Computed values

We ran HSE06@PBE on CaCN2 [R-3m] (+1.6% biaxial strain parallel to (0001)) and found that its calculated band gap Eg is 4.67 eV. In experiments on unstrained ZrN (Fm-3m), the band gap is 0 eV (a metal, no gap). When cubic ZrN (-1% biaxial strain parallel to (001)) is calculated with DFT-r2SCAN, the calculated band gap Eg is 0.00 eV. When SnGe [P-3m1] is calculated with DFT-PBEsol, the calculated band gap Eg is 0.00 eV. Measurements on NaRhO2 (R-3m) find a band gap of 1.8 eV (298 K, UV-vis diffuse reflectance). When O3-NaRhO2 is calculated with HSE06@PBE, the calculated band gap Eg is 3.06 eV. We ran DFT-r2SCAN on YC6 [Pm-3m] and found that its calculated band gap Eg is 0.00 eV. We ran DFT-PBEsol on ZrPtSi [Pnma] and found that its calculated band gap Eg is 0.00 eV. We ran revPBE on PtAgCu2 [I-4m2] and found that its calculated band gap Eg is 0.00 eV. When unstrained AlP (zincblende, F-43m) is measured, the band gap is 2.45 eV (298 K, indirect). We ran DFT-r2SCAN on cubic AlP (-1.2% biaxial strain parallel to (001)) and found that its calculated band gap Eg is 1.82 eV. When antifluorite Be2C is calculated with GW (G0W0 from PBE), the calculated band gap Eg is 1.96 eV. When ZnF2 (P42/mnm) at ambient pressure is measured, the band gap is 7.0 eV. When tetragonal ZnF2 (under an applied pressure of 8 GPa) is calculated with DFT-PBEsol, the calculated band gap Eg is 3.49 eV. Experimentally, SnS2 (P-3m1) has a band gap of 2.31 eV. We ran LDA (VWN) on 1T-SnS2 and found that its calculated band gap Eg is 1.02 eV. Experimentally, ZnS (P63mc) has a band gap of 3.85 eV (4H). We ran HSE06@PBE on 4H-ZnS [P63mc] and found that its calculated band gap Eg is 3.45 eV. When RbSnAs [P63mc] is calculated with GW (G0W0 from PBE) (remark: doubtful: the step to a band edge, which was taken from another method's bands, may not hold here), the calculated band gap Eg is 0.42 eV. When GeO2 (rutile, P42/mnm) is measured, the band gap is 4.68 eV (10 K, optical absorption). When GeO2 [Cc] is calculated with DFT-PBEsol, the calculated band gap Eg is 3.49 eV. We ran DFT-PBE on TiWAl6 [P4/mmm] and found that its calculated band gap Eg is 0.00 eV. When SrGaGeH [P3m1] (+1% biaxial strain parallel to (0001)) is calculated with DFT-PBE, the calculated band gap Eg is 0.29 eV.